{"compound": "GeBiSbTe4", "space_group": "R3m", "system": "2D sheet, 1 layer", "method": "r²SCAN", "remark": "doubtful: it includes the strain energy of another functional's geometry", "E_f [eV atom⁻¹]": -0.12}
{"compound": "BaSi2", "space_group": "P6/mmm", "method": "optB88-vdW", "remark": "doubtful: it includes the strain energy of another functional's geometry", "E_f [eV atom⁻¹]": -0.33, "expt.": "BaSi2 (Pnma): formation enthalpy = -140 kJ/mol (powder, Knudsen effusion vapour pressures)"}
{"compound": "Sc3In2N5", "space_group": "C2/m", "method": "PBEsol", "remark": "doubtful: it includes the strain energy of another functional's geometry", "E_f [eV atom⁻¹]": -1.16}
{"compound": "BaLi4Se2I2", "space_group": "P4/mmm", "method": "SevenNet-l3i5 (machine-learned potential)", "E_f [eV atom⁻¹]": -1.37}
{"compound": "β-Ga2O3", "method": "PBE+D4", "remark": "doubtful: it includes the strain energy of another functional's geometry", "E_f [eV atom⁻¹]": -1.92, "expt.": "formation enthalpy = -261 kcal/mol, or -2.26 eV/atom (298 K)"}
{"compound": "W2IrRuO10", "space_group": "Cm", "method": "PBE", "E_f [eV atom⁻¹]": -1.49}
{"compound": "MnP2SnS6", "space_group": "C2", "method": "LDA", "remark": "doubtful: it includes the strain energy of another functional's geometry", "E_f [eV atom⁻¹]": -0.36}
{"compound": "NiFeTe2", "space_group": "P-3m1", "method": "PBEsol", "remark": "doubtful", "E_f [eV atom⁻¹]": -0.11}
{"compound": "chalcopyrite AlCuSe2", "method": "LDA", "remark": "doubtful: it includes the strain energy of another functional's geometry", "E_f [eV atom⁻¹]": -0.62}
{"compound": "Mo3SeS5", "system": "2D sheet", "method": "PET-OMat-S (machine-learned potential)", "E_f [eV atom⁻¹]": -0.86}
{"compound": "ordered In0.5Al1.5NAs", "space_group": "Pm", "method": "PET-MAD-S 1.6 (machine-learned potential)", "E_f [eV atom⁻¹]": -0.55}
{"compound": "YSc2N3", "space_group": "Immm", "method": "LDA", "remark": "doubtful: it includes the strain energy of another functional's geometry", "E_f [eV atom⁻¹]": -2.44}
{"compound": "Sn2Ge3Si7", "space_group": "P3m1", "method": "r²SCAN", "E_f [eV atom⁻¹]": 0.10}
{"compound": "Ti2HfSrBa2O9", "space_group": "Cmmm", "method": "rSCAN", "remark": "doubtful: it includes the strain energy of another functional's geometry", "E_f [eV atom⁻¹]": -3.54}
{"compound": "NbAsO5", "space_group": "Pnma", "method": "SevenNet-0+D3(BJ) (machine-learned potential)", "E_f [eV atom⁻¹]": -1.87}
{"compound": "3R-WS2", "space_group": "R3m", "system": "2D sheet, 1 layer", "method": "LDA", "E_f [eV atom⁻¹]": -0.99}
{"compound": "orthorhombic Ag2SO4", "method": "PBE", "E_f [eV atom⁻¹]": -0.87, "expt.": "formation enthalpy = -170.5 kcal/mol, or -1.0562 eV/atom (II, 298 K)"}
{"compound": "PbTaSe2", "space_group": "P-6m2", "method": "PW91", "remark": "doubtful: it includes the strain energy of another functional's geometry", "E_f [eV atom⁻¹]": -0.66}
{"compound": "ordered Sn0.5Ge0.25Si0.25O2", "space_group": "P2/m", "method": "PBE", "E_f [eV atom⁻¹]": -1.75}
{"compound": "1T'-MoTe2", "system": "2D sheet, 1 layer", "method": "rev-vdW-DF2", "E_f [eV atom⁻¹]": -0.16}
{"compound": "WAg3", "space_group": "Fm-3m", "method": "revPBE", "E_f [eV atom⁻¹]": 0.87}
{"compound": "Co9WTa2", "space_group": "R-3m", "method": "MACE-MPA-0 (machine-learned potential)", "E_f [eV atom⁻¹]": -0.18}
{"compound": "PtAgIrAu3", "space_group": "P4mm", "method": "LDA", "E_f [eV atom⁻¹]": 0.11}
{"compound": "SnPbAg", "space_group": "Fmmm", "method": "LDA", "remark": "doubtful: it includes the strain energy of another functional's geometry", "E_f [eV atom⁻¹]": 0.00}
{"compound": "GaTlGe2Te2", "space_group": "R3m", "method": "PET-OMAD-S+D3(BJ) (machine-learned potential)", "E_f [eV atom⁻¹]": -0.04}
{"compound": "Hf2SnSr3O9", "space_group": "Cmmm", "method": "r²SCAN", "remark": "doubtful: it includes the strain energy of another functional's geometry", "E_f [eV atom⁻¹]": -3.33}
{"compound": "Ni8Ge5Si3", "space_group": "Pm", "method": "SevenNet-0 (machine-learned potential)", "E_f [eV atom⁻¹]": -0.37}
{"compound": "In2Ga3AlAs3P3", "space_group": "P1", "method": "PBE+D3", "remark": "doubtful: it includes the strain energy of another functional's geometry", "E_f [eV atom⁻¹]": -0.36}
{"compound": "Co2Mn", "space_group": "P-3m1", "method": "PET-OMat-S (machine-learned potential)", "E_f [eV atom⁻¹]": 0.07}
{"compound": "RuNiSnSi", "space_group": "Pmn21", "method": "PBE", "E_f [eV atom⁻¹]": -0.34}
{"compound": "Zr3TiS8", "system": "sheet", "method": "r²SCAN", "E_f [eV atom⁻¹]": -1.70}
{"compound": "TaW2", "space_group": "P-3m1", "method": "PBE", "E_f [eV atom⁻¹]": -0.08}